According to DFT-PBEsol, bct Sn [I4/mmm] has a density of states within about 0.2 eV of the Fermi energy of 0.536 states/eV per atom, an average vF of 15.22 10⁵ m/s, a Voigt–Reuss–Hill shear modulus of 13.11 GPa, an aggregate Young's modulus Y (VRH) of 36.49 GPa, an elastic stiffness coefficient c11 of 62.03 GPa and an elastic stiffness coefficient c12 of 49.44 GPa. In experiments on Sn (tetragonal, I41/amd), the shear modulus is 18.4 GPa. In experiments on Sn (β, I41/amd), the Young's modulus is 50 GPa.
According to LDA (VWN)+U, SnCl2 [P-3m1] has a calculated bandgap of 1.86 eV. When SnCl2 (Pnma) is measured, the band gap is 3.9 eV (300 K, diffuse reflectance).